First-principles data

When Co₂Fe₂Mn₃ [R3m, no. 160] (-0.5% (0001) biaxial strain) is calculated with r²SCAN, the V/N is 10 Å3/atom.
We ran HSEsol+SOC on AuBa₂Pt₃Sn₄ [P4̄m2, no. 115] and found that its V/N is 24 Å3/atom.
When Al₄BaO₄Se₄Sr [C222, no. 21] is calculated with r²SCAN, the effective mass of electrons is 0.41 mₑ.
We ran r2SCAN+D3(BJ) on Se₅Te₃W₄ [Cm, no. 8] and found that its V/N is 22 Å3/atom.
When LaNi₂Pd₃ [P6/mmm, no. 191] is calculated with LDA, the N(E) within ~0.2 eV of E_F is 1.010 states/eV per atom.
We ran PET-OMat-S (machine-learned potential) on N₃Ti₂Y [I4/mmm, no. 139] (+2% (001) biaxial strain) and found that its V/N is 12 Å3/atom.
We ran GGA-PBEsol on PtZn [Pmmn, no. 59] and found that its N(E) within ~0.2 eV of E_F is 0.323 states/eV per atom, its average band velocity magnitude at E_F is 7.976 10⁵ m/s, its shear modulus (VRH average) is 50.63 GPa, its isotropic Young's modulus in the Voigt–Reuss–Hill (VRH) scheme is 139.2 GPa, its Hill-averaged Poisson ratio is 0.375 and its longitudinal wave velocity of the polycrystalline aggregate is 4.090 km s⁻¹.
When HgI [P6₃mc, no. 186] (at 0.5 GPa) is calculated with rev-vdW-DF2, the V/N is 38 Å3/atom. In experiments on HgI (I4/mmm) at ambient pressure, the volume is 34.92 Å³/atom (150 K, diffraction).